Relaxed structures from a DFT study of interstitial Mn in GeSe (Pnma)

They can include metastable forms and reference structures, such as a clean host or a free molecule. Learned potentials proposed many of the starting structures, and made any amorphous part.

A periodic cell (24 Ge, 1 Mn and 24 Se atoms, charge -2, atomic moments summing to 3.5 μB), relaxed in DD-RSH-CAM with forces of up to 0.18 eV/Å left:
49
Lattice="0 -3.7969 -9.0978 0 -11.3908 0 -10.9665 0 -4.5489" pbc="T T T"
Se -9.425 -12.382 -11.643
Se -9.305 -4.649 -11.582
Se -9.301 -8.569 -11.509
Ge -7.017 -12.261 -10.877
Ge -6.884 -8.583 -10.897
Ge -6.807 -4.732 -10.947
Ge -10.894 -5.078 -9.815
Ge -1.503 -12.314 -9.632
Ge -1.455 -8.56 -9.631
Ge -1.496 -4.801 -9.637
Se -7.204 -6.615 -9.353
Se -3.983 -12.314 -9.267
Se -4.016 -4.719 -9.235
Se -7.161 -2.84 -9.223
Se -7.374 -10.407 -9.144
Se -3.88 -8.535 -9.147
Ge -9.543 -6.756 -8.573
Ge -9.493 -3.008 -8.466
Ge -9.782 -10.442 -8.353
Ge -4.278 -10.429 -7.587
Ge -4.318 -2.895 -7.51
Ge -4.511 -6.085 -7.224
Se -1.855 -2.728 -7.04
Se -9.077 -4.869 -6.862
Se -9.26 -12.421 -6.824
Se -1.85 -10.47 -6.791
Se -1.238 -6.881 -6.751
Se -9.411 -8.726 -6.507
Ge -6.863 -8.548 -6.27
Ge -6.76 -12.347 -6.22
Ge -6.59 -4.745 -6.079
Mn -2.506 -4.898 -5.925
Ge -1.477 -12.406 -5.232
Ge -1.406 -8.671 -5.035
Se -7.052 -10.451 -4.589
Se -7.16 -6.712 -4.558
Se -3.865 -12.384 -4.496
Ge -9.586 -10.346 -4.459
Se -3.854 -8.481 -4.442
Se -7.155 -2.731 -4.43
Se -4.241 -4.788 -4.186
Ge -9.638 -6.619 -4.142
Ge -9.632 -2.846 -4.063
Ge -4.181 -10.426 -2.887
Ge -4.211 -2.8 -2.689
Ge -4.154 -6.709 -2.469
Se -1.645 -6.638 -2.283
Se -1.723 -10.485 -2.166
Se -1.743 -2.869 -2.238

A periodic cell (24 Ge, 1 Mn and 24 Se atoms, atomic moments summing to 3.4 μB), relaxed in DD-RSH-CAM:
49
Lattice="0 -3.7969 -9.0978 0 -11.3908 0 -10.9665 0 -4.5489" pbc="T T T"
Ge -9.716 -14.212 -13.053
Se -9.249 -12.312 -11.435
Se -9.158 -8.503 -11.372
Se -9.33 -4.702 -11.431
Ge -6.888 -12.282 -10.675
Ge -6.971 -4.714 -10.685
Ge -6.731 -8.471 -10.575
Ge -1.278 -8.622 -9.615
Ge -1.234 -4.878 -9.561
Ge -1.24 -12.328 -9.518
Se -3.742 -4.814 -9.171
Se -3.721 -12.454 -9.1
Se -3.734 -8.646 -9.055
Se -7.239 -2.805 -9.006
Se -7.162 -10.298 -8.884
Se -7.099 -6.636 -8.843
Ge -9.663 -10.367 -8.452
Ge -9.626 -6.609 -8.463
Ge -9.703 -2.823 -8.441
Ge -4.062 -10.572 -7.404
Ge -4.022 -6.722 -7.434
Ge -4.044 -2.973 -7.444
Se -1.521 -6.675 -6.89
Se -1.559 -2.996 -6.895
Se -9.281 -12.315 -6.814
Se -1.592 -10.528 -6.796
Se -9.37 -8.46 -6.781
Se -9.309 -4.713 -6.792
Ge -6.865 -8.332 -6.609
Ge -6.814 -12.391 -6.351
Ge -6.816 -4.663 -6.253
Ge -1.227 -12.514 -5.216
Ge -1.197 -8.529 -5.225
Ge -1.239 -4.831 -5.148
Se -7.29 -10.367 -4.824
Se -3.667 -12.642 -4.673
Se -3.65 -8.487 -4.675
Se -7.069 -6.614 -4.666
Se -7.114 -2.778 -4.565
Se -3.677 -4.864 -4.512
Ge -9.482 -6.579 -4.01
Ge -9.556 -2.86 -3.988
Mn -3.358 -10.576 -3.259
Ge -5.885 -10.445 -2.915
Ge -4.011 -6.769 -2.893
Ge -4.005 -2.977 -2.883
Se -1.576 -6.729 -2.183
Se -1.564 -2.946 -2.201
Se -1.228 -10.485 -2.026

A periodic cell (24 Ge and 24 Se atoms), relaxed in DD-RSH-CAM:
48
Lattice="0 -3.7969 -9.0978 0 -11.3908 0 -10.9665 0 -4.5489" pbc="T T T"
Se -9.35 -12.303 -11.49
Se -9.348 -8.5 -11.492
Se -9.336 -4.709 -11.497
Ge -6.906 -12.265 -10.86
Ge -6.894 -4.681 -10.855
Ge -6.909 -8.48 -10.848
Ge -1.441 -12.359 -9.661
Ge -1.451 -8.564 -9.665
Ge -1.453 -4.775 -9.654
Se -7.249 -10.385 -9.189
Se -7.245 -6.587 -9.195
Se -7.219 -2.787 -9.199
Se -3.863 -12.383 -9.024
Se -3.868 -8.589 -9.015
Se -3.878 -4.797 -9.024
Ge -9.687 -10.413 -8.589
Ge -9.684 -6.607 -8.596
Ge -9.656 -2.81 -8.608
Ge -4.167 -2.908 -7.36
Ge -4.15 -10.504 -7.344
Ge -4.161 -6.706 -7.342
Se -9.337 -12.309 -6.928
Se -9.364 -8.507 -6.93
Se -9.349 -4.702 -6.934
Se -1.696 -10.467 -6.757
Se -1.701 -6.669 -6.767
Se -1.709 -2.872 -6.759
Ge -6.88 -12.27 -6.299
Ge -6.91 -8.463 -6.313
Ge -6.894 -4.681 -6.313
Ge -1.392 -12.368 -5.088
Ge -1.389 -8.559 -5.087
Ge -1.4 -4.768 -5.09
Se -3.861 -12.373 -4.555
Se -7.22 -10.377 -4.639
Se -7.236 -6.588 -4.649
Se -3.866 -4.788 -4.555
Se -7.203 -2.797 -4.633
Se -3.855 -8.59 -4.547
Ge -9.665 -10.406 -4.067
Ge -9.686 -6.605 -4.055
Ge -9.65 -2.807 -4.071
Ge -4.216 -10.495 -2.884
Ge -4.24 -6.698 -2.901
Ge -4.25 -2.898 -2.902
Se -1.783 -10.471 -2.225
Se -1.797 -6.665 -2.224
Se -1.81 -2.869 -2.227
